## orthorhombic Ge₃TiO₈ (#65), on the lattice of Hf3TiO8
GGA-PBE results
mean distance to the closest neighbouring atom: 2.174 angstrom
average of the 8 shortest interatomic distances from the Ge site: 2.180 angstrom

## BiFeO3 (P4mm)
DFT-LDA results
mean atomic volume: 12.6 Å3/atom
expt.: BiFeO3 (R3c): volume = 12.40 Å³/atom (10 K, diffraction)